DFT results

[DFT-r2SCAN] Sr2Fe2O5 [Ima2], no spin: calculated VBM–CBM gap = 0.00 eV; vs measured: Sr2Fe2O5 (Ima2): band gap = 2.0 eV (film, optical transmission edge)
[PBE+U] Gd3ZnGaS7 [P63]: average volume per atom = 21.9 Å³/atom